[DFT-r2SCAN] BaAu5 (P6/mmm): ΔE_f = -0.49 eV per atom
[r2SCAN+rVV10] CaIrSi3 (I4mm) (remark: doubtful: it includes the strain energy of another functional's geometry): ΔE_f = -0.67 eV per atom
[DFT-PBEsol] TiAlN2 (P4/nmm): ΔE_f = -1.65 eV per atom
[DFT (LDA)] ordered Mg0.5Zn0.5O (R3m): ΔE_f = -2.30 eV per atom
[DFT (LDA)] GaBAs2 (P-4m2): ΔE_f = 0.02 eV per atom
[PBE+SOC] rock-salt NbC (Fm-3m) (remark: doubtful: it includes the strain energy of another functional's geometry): ΔE_f = -0.61 eV per atom [observed: formation enthalpy = -140.4 kJ/mol, or -0.7276 eV/atom (298 K)]
[PET-OMat-S (machine-learned potential)] PtCu3 (P-6m2): ΔE_f = -0.06 eV per atom [observed: PtCu3 (Pm-3m): formation enthalpy = -43.2 kJ/mol]
[SevenNet-l3i5 (machine-learned potential)] W2IrAg (Pmm2): ΔE_f = 0.30 eV per atom
[DFT-PBEsol] C15 ZrZn2 (Fd-3m): ΔE_f = -0.31 eV per atom [observed: formation enthalpy = -148 kJ/mol (298 K)]
[DFT-PBEsol] CaCd2 (P6/mmm): ΔE_f = -0.34 eV per atom
[PET-OMat-S (machine-learned potential)] Ga2PSb (R-3m): ΔE_f = -0.01 eV per atom
[optB88-vdW] KBa3 (Fm-3m): ΔE_f = 0.08 eV per atom
[PET-OMAD-S (machine-learned potential)] LiZnN (lithium zinc nitride) (F-43m): ΔE_f = -0.36 eV per atom [observed: formation enthalpy = -137 kJ/mol (powder, high-temperature oxide melt drop solution calorimetry)]
[DFT-PBEsol] ordered In0.5Al0.5P (P3m1): ΔE_f = -0.36 eV per atom
[PBEsol+SOC] CsCl-type SiRu (Pm-3m): ΔE_f = -0.71 eV per atom [observed: SiRu (phase not stated): formation enthalpy = -84.5 kJ/mol (298 K)]
[SCAN] VZrTiN3 (I4mm) (remark: doubtful: it includes the strain energy of another functional's geometry): ΔE_f = -1.65 eV per atom
[MACE-MPA-0 (machine-learned potential)] AuPd2Sn (P-6m2): ΔE_f = -0.20 eV per atom
[DFT-PBE] B1 scandium phosphide: ΔE_f = -1.58 eV per atom [observed: formation enthalpy = -343 kJ/mol (298 K, Knudsen effusion at 1767-2209 K)]
[DFT-PBEsol] KBiS2 (potassium bismuth sulfide) (R-3m): ΔE_f = -0.83 eV per atom
[DFT-PBEsol] TiTa2NbC4 (I-4m2): ΔE_f = -0.77 eV per atom
[DFT-PBEsol] InAl2PAs2 (I-4m2): ΔE_f = -0.37 eV per atom
[MACE-MPA-0 (machine-learned potential)] VZr2N3 (I4/mmm) (remark: not the ground state): ΔE_f = -1.45 eV per atom
[DFT-PBE] Ti2HfCN2 (I4mm) (remark: doubtful: it includes the strain energy of another functional's geometry): ΔE_f = -1.48 eV per atom
[DFT-PBEsol] HfW3Al2C2 (P3m1): ΔE_f = -0.23 eV per atom